{"compound": "I2O4Sr", "space_group": "Ccce", "method": "r2SCAN+D3(BJ)", "volume [Å3/atom]": 19.0}
{"compound": "Ir2CuAl4", "space_group": "R-3m", "method": "r2SCAN+rVV10+SOC", "volume [Å3/atom]": 14.5}
{"compound": "AsZn2", "space_group": "P4/nmm", "method": "GGA-PBEsol", "volume [Å3/atom]": 16.5}
{"compound": "NaAuBaTeSe", "space_group": "P2", "system": "-1.6% uniaxial strain along [010]", "method": "GGA-PBEsol", "volume [Å3/atom]": 31.6}
{"compound": "Ga2Ti", "space_group": "Cmmm", "method": "r2SCAN+D3(BJ)", "remark": "doubtful: the cells may differ in a second way, such as a distortion that only some of them made, so their differences needn't come from the stated change", "volume [Å3/atom]": 15.3}
{"compound": "PbZn4S4Te", "space_group": "R3m", "method": "MACE-MPA-0 (machine-learned potential)", "volume [Å3/atom]": 24.6}
{"compound": "Ca2O5W", "space_group": "C2/c", "method": "MACE-MPA-0 (machine-learned potential)", "volume [Å3/atom]": 13.8}
{"compound": "O6SrTa2", "space_group": "C2/m", "method": "r2SCAN+D3(BJ)", "volume [Å3/atom]": 14.5, "expt.": "O6SrTa2 (Pnma): volume = 13.12 Å³/atom (diffraction)"}